Computed values

[LDA] TaW2Ge6 (C222): calculated band gap = 0.00 eV
[OFR2] TiPtCu2 (I4/mmm): calculated band gap = 0.00 eV
[r²SCAN-L] YLiAu4 (R3m): calculated band gap = 0.00 eV
[v2-sregTM] ordered Sr0.25Ca0.75S (Cmmm): calculated band gap = 2.51 eV
[B3PW91] CsRbH4P2 (Pm): calculated band gap = 3.38 eV
[PBEsol] ilmenite-type calcium metaplumbate: calculated band gap = 1.56 eV
[r²SCAN+SOC] V2PtGa (P4/mmm): calculated band gap = 0.00 eV
[OFR2] Cr2WNi9 (P-3m1): calculated band gap = 0.00 eV
[HISS+SOC] Ba3La2Y2O9 (R3): calculated band gap = 5.22 eV
[HSE06] Ta2NiIrPt2Zn2 (C222), +1.6% biaxial strain in the (001) plane: calculated band gap = 0.00 eV
[HSE06] MgAuCuSn (F-43m), on the lattice of MgNiCuSn: calculated band gap = 0.00 eV
[PBEsol] NaBTiO4 (I-4): calculated band gap = 4.09 eV
[HSE06] Ca2AlF8 (C2/m), +4.5% shear strain between [100] and [010]: calculated band gap = 0.00 eV
[LDA (VWN)] Mg2NiPd (Fm-3m), on the lattice of Mg2NiCu: calculated band gap = 0.00 eV
[HSE06] MgGa2SnAs4 (I-42m): calculated band gap = 1.08 eV
[revPBE0] Li2Zn2PSb (R3m): calculated band gap = 1.47 eV
[HSE06] Ba3Pd3Zn3Ga2Si (Cm): calculated band gap = 0.00 eV
[DD-r²SCANH] delafossite copper indium oxide: calculated band gap = 2.24 eV
[MGGAC] H2InBr5 (P1), on the lattice of H2GaBr5: calculated band gap = 3.90 eV
[HSE12] antiperovskite Sr3SnO (Pm-3m), -1.6% uniaxial strain along [001]: calculated band gap = 0.23 eV
[HSE06] MgCdHgS3 (Cm): calculated band gap = 2.14 eV
[PBE0] Au2CaSiTe4 (I-42m): calculated band gap = 1.75 eV
[HSE03] CdCuOS (P4/nmm) (remark: doubtful: it relaxed to a cell whose proportions differ from the given one's by over 8%): calculated band gap = 0.00 eV
[r²SCAN+D3(BJ)] GaAl2B2N5 (Cm): calculated band gap = 3.60 eV
[HSE06] cadmium silicon diphosphide chalcopyrite, +2% biaxial strain in the (100) plane, other dimensions held: calculated band gap = 2.14 eV; vs expt.: unstrained CdSiP2 (I-42d): band gap 2.2 eV
[r²SCAN+rVV10] TaRuCo (P6_3/mmc), at 3 GPa: calculated band gap = 0.00 eV
[M06-SX] CsPdBr3 (C2/m), +4.5% biaxial strain in the (100) plane, other dimensions held: calculated band gap = 3.21 eV
[HSEsol] ordered In0.25Ga0.75N (Pmm2), at 8 GPa: calculated band gap = 2.22 eV; vs expt.: In0.25Ga0.75N (alloy, P63mc): band gap 2.55 eV (film, 105 nm, 295 K, optical transmission)
[SCAN0] Bi2Te5 (C2/m) (remark: doubtful): calculated band gap = 1.23 eV
[DD-r²SCANH] B2PAs (P-4m2), -1.5% biaxial strain in the (100) plane: calculated band gap = 1.68 eV
[DD-PBE0] BN (P-6m2), +1% uniaxial strain along [0001]: calculated band gap = 6.50 eV; vs expt.: unstrained BN (P-6m2): optical gap 6.04 eV (deep-UV cryogenic micro-photoluminescence of the exciton)
[HSE06] Mg2ScAg (P4mm), on the lattice of Mg2ScCu: calculated band gap = 0.00 eV